Formula & Symmetry & System & Functional & Remark & Computed energy band gap [eV] & measured \\
\hline
orthorhombic In$_{2}$S$_{4}$Sn & Cmcm & constrained to the Sc$_{2}$SnS$_{4}$ lattice & DFT (PBEsol) & - & 0.0 & - \\
tetragonal Cu$_{5}$MnSb & P4/mmm & - & r2SCAN meta-GGA & - & 0.0 & - \\
cubic perovskite KO$_{3}$U & - & - & HSE06 hybrid DFT & - & 3.4 & - \\
tetragonal Cs$_{4}$CuO$_{2}$RbSe & P4/mmm & - & HSE06 hybrid DFT & - & 2.0 & - \\
Mg2NiLi & Fm-3m & - & r2SCAN meta-GGA & - & 0.0 & - \\
tetragonal Co$_{5}$Nb$_{3}$Ti$_{2}$ & P4/mmm & constrained to the Ti$_{2}$Nb$_{3}$Ru$_{5}$ lattice & r2SCAN meta-GGA & - & 0.0 & - \\
tetragonal As$_{2}$BSc$_{4}$ & I4/mmm & - & HSE06 hybrid DFT & - & 0.0 & - \\
hexagonal diamond elemental silicon & - & -2.4% isotropic strain within the (11$\bar{2}$0) plane & MN15-L & doubtful: the gap is so narrow that the bands may be crossed or inverted & 0.1 & unstrained Si (4-layer polytype, P63/mmc): band gap = 1.2 eV (optical transmission) \\
Nb2CS2 & R-3m & +1.6% uniaxial strain along [11-20] & rev-vdW-DF2 & - & 0.0 & unstrained Nb2CS2 (MXene): band gap = 0 eV (a metal, no gap) \\
orthorhombic ordered Hf$_{0.5}$Ti$_{0.5}$O$_{2}$ & Pmmn & - & AM05 & - & 2.3 & Hf0.5Ti0.5O2 (orthorhombic, Pbcn): optical gap = 3.42 eV (film, as deposited, indirect allowed transition, XPS Hf:Ti 0.48:0.52, optical absorption) \\
LaCoIrAsP & C222 & - & HISS & - & 0.0 & - \\
trigonal HfMoS$_{6}$Sn & P3m1 & at 2 GPa & HSE06 hybrid DFT & - & 0.0 & - \\
rhombohedral AuCd$_{6}$ & R$\bar{3}$ & - & HSE12s & - & 0.0 & - \\
monoclinic C$_{4}$H$_{4}$O$_{2}$ & P2$_{1}$ & +3% biaxial strain parallel to (001), zero out-of-plane strain & rVV10 & - & 3.5 & - \\
tetragonal Au$_{2}$LaZn$_{2}$ & I4/mmm & - & MS2 & - & 0.0 & - \\
tetragonal Co$_{2}$NiPd & P4/nmm & constrained to the Co$_{2}$PtPd lattice & MS1 & - & 0.0 & - \\
rhombohedral KLiSbTl & R3m & - & CAM-B3LYP & - & 2.6 & - \\
trigonal AgCo$_{9}$Sn$_{2}$ & P$\bar{3}$m1 & - & DFT (PBEsol) & - & 0.0 & - \\
rhombohedral BiFeNbO$_{6}$Sr & R3 & -2.25% isotropic strain within the (0001) plane & mBEEF & - & 0.6 & - \\
CaSn2S3 & P-3m1 & at 1.5 GPa & r2SCANh+SOC & - & 0.9 & - \\
rhombohedral RbRuF$_{6}$ (rubidium hexafluororuthenate(V)) & R$\bar{3}$m & - & AM05 & - & 1.1 & - \\
orthorhombic SrPbO$_{3}$ (strontium metaplumbate) & Imma & - & HSE06 hybrid DFT & - & 1.1 & SrPbO3 (Pnma): band gap = 1.76 eV (optical) \\
tetragonal CdMg$_{2}$Te$_{4}$Zn & I$\bar{4}$2m & - & HSE06 hybrid DFT & - & 2.4 & - \\
triclinic Cd$_{4}$Mg$_{2}$SSe$_{5}$ & P1 & - & DFT (PBEsol) & - & 1.1 & - \\